{"compound": "Ba₁₆Co₁₅RhO₄₈", "space_group": "No. 2", "method": "r²SCAN+U", "atomic volume [A^3/atom]": 13}
{"compound": "MgIn₂N₂", "space_group": "No. 166", "method": "HSE06", "atomic volume [A^3/atom]": 14}
{"compound": "VSe₂", "space_group": "No. 194", "system": "no spin", "method": "r²SCAN+rVV10", "atomic volume [A^3/atom]": 20}
{"compound": "M-ErTaO₄", "method": "r²SCAN", "atomic volume [A^3/atom]": 12, "experimental value": "ErTaO4 (P2/c): volume 12.17 Å³/atom (diffraction)"}
{"compound": "Ag₂MgSnSeS₃", "space_group": "No. 8", "method": "r²SCAN+rVV10", "atomic volume [A^3/atom]": 24}
{"compound": "RbLuSe₂", "space_group": "No. 166", "method": "r²SCAN", "atomic volume [A^3/atom]": 29, "experimental value": "volume 29.06 Å³/atom (153 K, diffraction)"}
{"compound": "MnRhBi3", "space_group": "Cmmm", "method": "r²SCAN", "atomic volume [A^3/atom]": 26}
{"compound": "CuGe₅₃", "space_group": "No. 216", "method": "r²SCAN", "atomic volume [A^3/atom]": 23}
{"compound": "Mg₃Au", "space_group": "No. 165", "method": "r²SCAN", "atomic volume [A^3/atom]": 20, "experimental value": "volume 19.73 Å³/atom (diffraction)"}
{"compound": "In2CrTe4", "space_group": "P-3m1", "method": "optB86b-vdW", "atomic volume [A^3/atom]": 33}
{"compound": "Cs₂HgBr₄", "space_group": "No. 62", "method": "r²SCAN", "atomic volume [A^3/atom]": 42, "experimental value": "volume 40.19 Å³/atom (diffraction)"}
{"compound": "HoRhSn", "space_group": "No. 189", "method": "r²SCAN", "atomic volume [A^3/atom]": 21, "experimental value": "volume 20.66 Å³/atom (diffraction)"}
{"compound": "Bi3VO7", "space_group": "P-1", "method": "r²SCAN", "atomic volume [A^3/atom]": 16}
{"compound": "Tl3InS2", "space_group": "P3m1", "method": "r²SCAN+rVV10", "atomic volume [A^3/atom]": 28}
{"compound": "LaPd₂Cu", "space_group": "No. 62", "method": "r²SCAN", "atomic volume [A^3/atom]": 19}
{"compound": "Cu8MnAl7O16", "space_group": "C2/m", "method": "B3LYP", "atomic volume [A^3/atom]": 10}
{"compound": "Y₇Pd₂Te₂", "space_group": "No. 44", "method": "r²SCAN+rVV10", "atomic volume [A^3/atom]": 27}
{"compound": "YAl", "space_group": "Pm-3m", "method": "r²SCAN", "atomic volume [A^3/atom]": 23}
{"compound": "Ni₄Ga₃Si", "space_group": "No. 229", "method": "r²SCAN", "atomic volume [A^3/atom]": 12}
{"compound": "Nb5Te2", "space_group": "I4/mmm", "method": "rev-vdW-DF2", "atomic volume [A^3/atom]": 21}
{"compound": "MgCdSn₂P₄", "space_group": "No. 82", "method": "HSE06", "atomic volume [A^3/atom]": 25}
{"compound": "ScPd7Si2", "space_group": "I4/mmm", "method": "r²SCAN", "atomic volume [A^3/atom]": 15}
{"compound": "La₂Pd₂O₇", "space_group": "No. 227", "method": "r²SCAN", "atomic volume [A^3/atom]": 13}
{"compound": "Fe₅Ga₃", "space_group": "No. 42", "method": "r²SCAN", "atomic volume [A^3/atom]": 13}
{"compound": "ScRhGe", "space_group": "No. 189", "method": "r²SCAN", "atomic volume [A^3/atom]": 16}
{"compound": "Na₂AgF₄", "space_group": "No. 14", "method": "r²SCAN", "atomic volume [A^3/atom]": 14}
{"compound": "beta-BiFeO₃", "method": "r²SCAN+U", "atomic volume [A^3/atom]": 12, "experimental value": "BiFeO3 (R3c): volume 12.36 Å³/atom (296 K, diffraction)"}
{"compound": "Sr16HgCo7Te8O48", "space_group": "P-1", "method": "r²SCAN+U", "atomic volume [A^3/atom]": 13}
{"compound": "MgAu2Ga", "space_group": "P63/mmc", "method": "r²SCAN", "atomic volume [A^3/atom]": 18, "experimental value": "volume 17.91 Å³/atom (297 K, diffraction)"}
{"compound": "TiSnO₄", "space_group": "No. 31", "method": "r²SCAN", "atomic volume [A^3/atom]": 11}
{"compound": "ZrCuSi₂", "space_group": "No. 129", "method": "r²SCAN", "atomic volume [A^3/atom]": 15}
{"compound": "ZnBe₂Se₃", "space_group": "No. 9", "method": "r²SCAN", "atomic volume [A^3/atom]": 19}